DFT results

The (11-20) facet of Al<sub>2</sub>O<sub>3</sub> (aluminum oxide) [R3m, no. 160] (10.6 Å film) was studied in DFT-PBEsol, where its ionisation energy equals 6.75 eV.

Within DFT-PBEsol, the (110) surface of zinc-blende ZnS [F-43m] (7.6 Å film) is found to have an E<sub>vac</sub> − E<sub>CBM</sub> of 3.60 eV. Experiment gives the (110) surface of ZnS (F-43m) an electron affinity of 3.8 eV ((110) face, photoemission ionisation energy minus band gap).

Within HSE06@PBE, the (010) surface of PbSn2O3 [P21/m] (7.9 Å film) is found to have a calculated electronic band gap of 1.55 eV.

The (11-20) surface of InAl3N4 [P3m1] (8.0 Å film) was studied in DFT-PBEsol, where its surface energy equals 1.80 J m-2.

The (111) facet of Cu3Au-type VPt<sub>3</sub> (9.1 Å film) was studied in DFT-r2SCAN (remark: doubtful), where its surface energy equals 1.92 J m-2.

A slab cut parallel to the (001) plane of HfTiO<sub>4</sub> (hafnium titanate) (about 7 Å thick (on the ordered crystal's own axes), with Se for the outermost O) was studied in WC, where its calculated minimum direct band gap equals 1.393 eV.

A neutral copper interstitial defect in cubic indium(III) arsenide [F-43m, no. 216] (32-atom cell, In-rich) was studied in DFT-PBEsol, where its ΔE<sub>f</sub> equals 1.50 eV.

The (11-20) facet of Hf1 N2 V1 [P-6m2, no. 187] (7.3 Å film) was studied in DFT-PBE, where its density of electronic states g(E) within roughly 0.2 eV on either side of the Fermi level equals 0.636 states/eV per atom.

A neutral oxygen vacancy (5-fold site) in MgV<sub>2</sub>O<sub>6</sub> (magnesium metavanadate) [C2/m, no. 12] (27-atom cell) was studied in DFT-PBE (remark: doubtful), where its highest spin moment of any atom equals 0.788 Bohr magnetons.

Within DFT-PBE, As2 Cr2 I2 V1 [C2/m, no. 12] is found to have a total magnetic moment per atom of 1.29 Bohr magnetons per atom.

Within PET-OMat-S (machine-learned potential), Ag2 Cu2 In3 Sn1 [Pmm2, no. 25] is found to have a mean atomic volume of 20.3 Å³/atom.

Fe substituting for Mo (site 2 of 2) in TiMo2NbS8 [P3m1] (1 in 6) was studied in DFT (LDA), where its density of electronic states g(E) within roughly 0.4 eV on either side of the Fermi level equals 0.433 states/eV per atom, its spin polarization near the Fermi level equals 13.18 %, its cell spin magnetic moment equals 1.472 Bohr magnetons and its highest spin moment of any atom equals 1.051 Bohr magnetons.

A sheet of NbSnS4 was studied in DFT (LDA), where its work function φ equals 5.95 eV.

A neutral titanium vacancy in C3 Nb1 Ta1 Ti1 [P3m1, no. 156] (24-atom cell) was studied in DFT-PBE, where its density of electronic states g(E) within roughly 0.4 eV on either side of the Fermi level equals 0.275 states/eV per atom.

Bi2 Se1 Te1 [P3m1, no. 156] was studied in PBE+D3(BJ), where its formation energy from the elements equals -0.26 eV atom⁻¹.

Cd1 S1 Se1 Zn1 [P3m1, no. 156] was studied in PET-OMAD-S (machine-learned potential), where its formation energy from the elements equals -0.66 eV atom⁻¹.